Computed values

When iodine substituting for tellurium (site 1 of 3) in Mg2CdTe3 (magnesium cadmium telluride) in Cc, no. 9 (substituted fraction x = 1/18) is calculated with hybrid DFT (HSE06), the computed largest eigenvalue gap in the neighborhood of the Fermi level is 2.497 eV and the computed occupied-unoccupied gap is 0.000 eV.
When ZnPb3S4 (zinc lead sulfide) in Pm-3m, no. 221 is calculated with DFT (PBEsol), the enthalpy of formation is -0.43 eV/atom.
When a neutral copper-site vacancy (next to 1 Ca, 12 Cu and 1 Si) in CaCu11Si (calcium copper silicide) in P-1, no. 2 (26-atom supercell, referenced to the pure elements) is calculated with PET-OMat-S (machine-learned potential), the defect formation enthalpy ΔH_f is 0.86 eV.
When CoNi2Si3 in P21/m is calculated with HSEsol, the computed E_gap is 0.00 eV.
When a neutral tellurium-site vacancy (site 2 of 6) in MgCd2Zn3Te6 (magnesium cadmium zinc telluride) in Pm, no. 6 (24-atom supercell, referenced to the pure elements) is calculated with DFT (PBEsol), the defect formation enthalpy ΔH_f is 2.95 eV.
We ran vdW-DF-cx on SnZnS2 (tin zinc sulfide) in P63mc, no. 186 and found that its enthalpy of formation is -0.72 eV/atom.
We ran DFT (r2SCAN) on tin substituting for indium (site 1 of 4) in Mg2In9Ga intermetallic in P4/mmm, no. 123 (11.1% Sn substitution) and found that its a-axis lattice constant is 4.575 Å, its unit cell dimension c is 13.98 Å, its mean dopant-site bond length (CN = 12) is 3.270 Å and its ΔV_atom/V_atom is 0.629 %.
We ran hybrid DFT (HSE06) on a neutral Mg-on-Ti antisite in MgTi3C in Pm-3m (40-atom cell) and found that its mean density of states in a window of roughly ±0.4 eV centred on E_F is 0.419 states/eV per atom.
When selenium substituting for germanium in GeS2 in P42/nmc, no. 137 (substituted fraction x = 1/8) is calculated with HSE06+D3(BJ), the computed largest eigenvalue gap in the neighborhood of the Fermi level is 1.927 eV and the computed occupied-unoccupied gap is 1.927 eV. Experimentally, undoped GeS2 (amorphous) has an optical gap of 3.07 eV.
When YFe4As2 (yttrium iron arsenide) in P42/mnm, no. 136 is calculated with PBEsol+SOC, the mean density of states in a window of roughly ±0.4 eV centred on E_F is 1.069 states/eV per atom, the largest on-site spin moment is 0.628 μB and the maximum absolute site-resolved orbital moment m_orb is 0.019 μB.
We ran DFT (PBEsol) on aluminum substituting for cobalt in Y2CoAg intermetallic in P4/mmm, no. 123 (substituted fraction x = 1/8) and found that its substitution energy E_sub is -0.49 eV.
We ran DFT (PBEsol) on the (110) surface plane of InP (indium phosphide) (6.2 Å thick layer) and found that its E_vac − E_CBM is 4.67 eV. In the lab, it shows an electron affinity of 4.4 eV ((110) face, derived from the photoelectric threshold).